Simulation summary

TaCo$_2$In (Fm$\bar{3}$m, No. 225) by PBEsol => formation energy -0.14 eV per atom
IrAgCu$_3$ (Cm, No. 8) by PBEsol (remark: doubtful: it relaxed to a cell whose proportions differ from the given one's by over 8%) => lowest zone-center optical phonon frequency (negative if imaginary) 51.37 cm⁻¹
TaNi$_2$Al (P4/mmm, No. 123) by r2SCAN => mean density of states in a window of roughly ±0.2 eV centred on E$_F$ 0.681 states/eV per atom
MnPtAg (I4mm, No. 107) by MACE-MPA-0 (machine-learned potential) (remark: doubtful: the cell is unstable against strain in DFT) => elastic stiffness c11 113.8 GPa, elastic stiffness c12 129.1 GPa, elastic stiffness c13 107.1 GPa, elastic stiffness c33 131.7 GPa, elastic stiffness c44 74.61 GPa
LaCuO3 (R-3c) by r2SCAN => lowest zone-center optical phonon frequency (negative if imaginary) 55.21 cm⁻¹
Rh$_6$SnSb (Fm$\bar{3}$m, No. 225) by PBEsol => lowest zone-center optical phonon frequency (negative if imaginary) 78.76 cm⁻¹, λ$_{ep}$ 0.382, mean free path l$_e$ of conduction electrons at 300 K 4.460 nm
Au$_2$Cu$_2$TiS$_4$ (I$\bar{4}$2m, No. 121), on the lattice of Ag2Cu2TiS4 by GW (G0W0@r2SCAN) => theoretical direct gap E$_g$,dir 1.271 eV
BaSn2F6 (Immm) by r2SCAN (remark: without LO-TO splitting) => highest-frequency Γ mode without LO–TO splitting 320 cm⁻¹
Sr$_2$K$_2$NiO$_2$S$_2$ (I4/mmm, No. 139) by PBEsol+U => highest spin magnetic moment among all atomic sites 1.776 Bohr magnetons
Ca$_3$SiF$_2$ (Cmcm, No. 63) by optB86b-vdW => directional harmonic mean hole mass ⟨1/m$_h$*⟩⁻¹ 0.450 m0
AgTaCl$_6$ (R$\bar{3}$, No. 148), at 1.5 GPa by HISS => mean atomic volume 24.1 Å^3/atom
Ti$_2$WC$_2$Si (P6$_3$mc, No. 186) by r2SCAN => mean density of states in a window of roughly ±0.4 eV centred on E$_F$ 0.330 states/eV per atom
Bi2O3 (R-3c) by r2SCAN => mean atomic volume 16.2 Å^3/atom [lab value: Bi2O3 (P-421c): volume = 16.88 Å³/atom (diffraction)]
PtTeSe (Pmn2$_1$, No. 31) by LDA => mean density of states in a window of roughly ±0.2 eV centred on E$_F$ 0.585 states/eV per atom
ZrNiP (P$\bar{6}$m2, No. 187) by r2SCAN => formation energy -1.26 eV per atom
Cu3Au-type ZrPt$_3$ by PBEsol => mean atomic volume 15.9 Å^3/atom [lab value: volume = 15.88 Å³/atom (diffraction)]